Computed values

1. wurtzite InP (P63mc, no. 186): TASK me* 0.12 mₑ [expt.: InP (P63mc): electron mass = 0.078 m_e (nanostructure, along c, magneto-photoluminescence up to 29 T)]